{"formula": "ordered Hf0.75Ti0.25O2", "sg": "C2/m, No. 12", "xc": "PBEsol", "ε(0)": 80.4}
{"formula": "HgZn4SSe4", "sg": "R3m, No. 160", "case": "ε_biax = -1% in the (10-10) plane", "xc": "Stillinger-Weber (force field)", "strain energy E_s [meV atom⁻¹]": 1.535, "mean in-plane stress σ_∥ (positive = tensile) [GPa]": -1.060}
{"formula": "CaLaCuGa", "sg": "F-43m, No. 216", "xc": "PBEsol+SOC", "calculated E_g [eV]": 0.00}
{"formula": "TiAuAl", "sg": "F-43m, No. 216", "xc": "evGW0@r²SCAN", "calculated E_g [eV]": 0.91}
{"formula": "ZrRuZn", "sg": "P-62m, No. 189", "xc": "HSE06", "remark": "doubtful: it includes the strain energy of another functional's geometry", "enthalpy of formation [eV/atom]": -0.44}
{"formula": "Hf8Rh2AgAu", "sg": "I4/mmm, No. 139", "case": "ε_biax = -1% in the (110) plane", "xc": "r²SCAN", "mean density of states in a window of roughly ±0.4 eV centred on E_F [states/eV per atom]": 0.561, "strain energy E_s [meV atom⁻¹]": 2.777, "mean in-plane stress σ_∥ (positive = tensile) [GPa]": -2.231}
{"formula": "MgCd2Te3", "sg": "Pm, No. 6", "xc": "optB86b-vdW", "remark": "doubtful: it includes the strain energy of another functional's geometry", "mixing enthalpy with respect to R3m MgTe and R3m CdTe [meV atom⁻¹]": 1.872}
{"formula": "Hf2CuGe", "sg": "P4/mmm, No. 123", "xc": "MACE-MPA-0 (machine-learned potential)", "mean atomic volume [Å³ per atom]": 17.3}
{"formula": "SrGeP2O8", "sg": "C2/m, No. 12", "xc": "r²SCAN+D3(BJ)", "enthalpy of formation [eV/atom]": -2.59}
{"formula": "Cs2AgBiBr6 double perovskite", "case": "at 6 GPa", "xc": "BLYP", "mean atomic volume [Å³ per atom]": 33.3}
{"formula": "SO2", "sg": "Aea2, No. 41", "case": "at 2 GPa", "observed": "SO2 (Aea2) at ambient pressure: volume = 18.45 Å³/atom (143 K, diffraction)", "xc": "rVV10", "mean atomic volume [Å³ per atom]": 15.3}
{"formula": "AlBP2", "sg": "R3m", "case": "at 8 GPa", "xc": "PBE0", "calculated E_g (direct) [eV]": 3.168}
{"formula": "Mg4La5Y3", "sg": "I4/mmm", "xc": "r²SCAN", "theoretical density [g/cm^3]": 4.605, "average nearest-neighbor distance [angstrom]": 3.408, "cell parameter a [angstrom]": 5.438, "length of lattice vector c [angstrom]": 25.81, "mean La–neighbor distance (12 nearest neighbors) [angstrom]": 3.657, "mean Y–neighbor distance (12 nearest neighbors) [angstrom]": 3.597}
{"formula": "HgBe3S2Se2", "sg": "Pmm2, No. 25", "xc": "r²SCAN", "mean atomic volume [Å³ per atom]": 18.3}
{"formula": "MnFe2Co3", "sg": "P4/mmm, No. 123", "case": "(110)-plane biaxial strain: +2.4%, cell clamped out of plane", "xc": "HISS", "calculated E_g [eV]": 0.00}
{"formula": "CrAl5", "sg": "P6_322, No. 182", "xc": "r²SCAN", "compression modulus [GPa]": 126}
{"formula": "anatase TiO2", "sg": "I4_1/amd, No. 141", "case": "ε_biax = +1% in the (100) plane", "observed": "unstrained TiO2 (anatase, I41/amd): band gap = 3.2 eV (bulk value)", "xc": "HSE06", "calculated E_g [eV]": 3.64}
{"formula": "Ag2CuZn", "sg": "P4mm, No. 99", "case": "in the unit cell of Ir2CuZn", "xc": "PBEsol", "ρ(300 K) [μΩ·cm]": 2.9}
{"formula": "Sr3Ca3Pt3AgAu2", "sg": "C2, No. 5", "xc": "r²SCAN+D3(BJ)", "mean density of states in a window of roughly ±0.4 eV centred on E_F [states/eV per atom]": 0.370, "mixing enthalpy with respect to Amm2 SrCaPtAu and Amm2 SrCaPtAg [meV atom⁻¹]": -0.924}
{"formula": "Nb3AlCN", "sg": "P-3m1", "xc": "PET-OMAD-S (machine-learned potential)", "wavenumber of the lowest-lying optical phonon at the Brillouin zone centre (negative if imaginary) [cm^-1]": 61.91}
{"formula": "LaScAuSi2", "sg": "I-4m2", "xc": "HSE06", "calculated E_g [eV]": 0.00}
{"formula": "ordered CdS0.25Te0.75", "sg": "Amm2, No. 38", "xc": "HISS+SOC", "calculated E_g [eV]": 1.14}
{"formula": "Rb3BAs2", "sg": "C2/c, No. 15", "case": "at 3 GPa", "xc": "PBEsol0", "wavenumber of the lowest-lying optical phonon at the Brillouin zone centre (negative if imaginary) [cm^-1]": 47.23}
{"formula": "InGaAl2N4", "sg": "I-42m, No. 121", "case": "ε_biax = +1.2% in the (001) plane", "xc": "PBEsol on HSE06 bands with spin–orbit coupling", "one-third of the trace of the electron mobility tensor at 300 K [cm² V⁻¹ s⁻¹]": 942.0, "average electron mobility μ_e parallel to the strain plane at 300 K [cm² V⁻¹ s⁻¹]": 995.8, "electron mobility μ_e normal to the strain plane at 300 K [cm² V⁻¹ s⁻¹]": 834.4, "orientation-averaged mobility of holes at 300 K [cm² V⁻¹ s⁻¹]": 59.06, "mean μ_p within the strained plane at T = 300 K [cm² V⁻¹ s⁻¹]": 58.59, "μ_p normal to the strained plane at 300 K [cm² V⁻¹ s⁻¹]": 60.01}